Simulation summary

| Crystal | Symmetry | Case | Method | Result | measured |
|---|---|---|---|---|---|
| rock-salt KBr | Fm-3m | - | r²SCAN | calculated min. direct gap 5.100 eV | band gap = 7.4 eV |
| zirconium(IV) selenide | #14 | - | LAK | calculated band gap E$_{g}$ 0.78 eV | ZrSe2 (1T, P-3m1): band gap = 1.1 eV |
| HgMgSeTe | #25 | - | PET-OMat-S (machine-learned potential) | Voigt–Reuss–Hill shear modulus 13.68 GPa; modulus of elasticity (Hill average) 36.64 GPa; isotropic Poisson ratio (VRH) 0.339; polycrystalline longitudinal sound velocity 3.173 km/s; transverse acoustic velocity v$_{T}$ in polycrystalline form 1.566 km/s; Θ$_{D}$ (elastic) 164.7 K | - |
| L10 iron platinum | - | - | LDA | magnetic moment per atom 1.59 μB per atom | net moment = 1.7 μB/atom |
| Cs2Rb2Cr2O5 | C2/c | - | r²SCAN | maximum site-projected spin moment 2.630 Bohr magnetons | - |
| cubic double perovskite TaBiBa$_{2}$O$_{6}$ | - | - | HSE06@PBE | calculated band gap E$_{g}$ 3.78 eV | TaBiBa2O6 (R-3): band gap = 3.2 eV (film, 40 nm, optical absorption) |
| Ru$_{2}$LaP$_{2}$ | #139 | - | revTPSS | calculated band gap E$_{g}$ 0.00 eV | band gap = 0 eV (a metal, no gap) |
| Mo$_{3}$TiS$_{4}$Se$_{4}$ | #25 | biaxially strained by +2% in the (010) plane | LDA | volume per atom 18.9 Å3/atom | - |